Computed values

| formula | space group | case | method | remark | result | expt. |
|---|---|---|---|---|---|---|
| BeZnS2 | No. 156 | +1% uniaxial strain parallel to [0001] | PBE0@PBE | - | calculated bandgap energy 4.90 eV | - |
| HfSiC2 | No. 160 | - | r2SCAN | doubtful | formation energy from the elements -0.17 eV/atom | - |
| Ga4As3Sb | P3m1 | - | PET-OMAD-S (machine-learned potential) | - | Voigt–Reuss–Hill shear modulus 32.89 GPa; Hill Young's modulus EH 83.09 GPa; single-crystal elastic constant C11 103.8 GPa; single-crystal elastic constant C12 40.05 GPa; single-crystal elastic constant C13 27.83 GPa; single-crystal elastic constant C33 127.3 GPa | - |
| WVGe2Si2 | No. 123 | - | PBE+SOC | - | D(E) averaged from about 0.2 eV below to about 0.2 eV above EF 0.320 states/eV per atom | - |
| TiCuIrAl | F-43m | - | PBEsol | without LO-TO splitting | ω_max(Γ) 306 1/cm | - |
| alpha-germanium(II) telluride | - | -0.8% isotropic strain within the (0001) plane | SCAN | - | volume 26.2 A^3/atom | unstrained GeTe (Fm-3m): volume 26.81 Å³/atom (diffraction) |
| KVF3 | Pm-3m | on the lattice of KMgF3 | HSE06 | - | net spin moment 0.60 μB/atom | - |
| caesium silver indium chloride double perovskite | No. 225 | - | PET-OMAD-S (machine-learned potential) | - | Voigt–Reuss–Hill shear modulus 12.16 GPa; Hill Young's modulus EH 32.35 GPa; single-crystal elastic constant C11 50.03 GPa; single-crystal elastic constant C12 22.70 GPa; single-crystal elastic constant C44 11.24 GPa; isotropic Poisson ratio (VRH) 0.331 | - |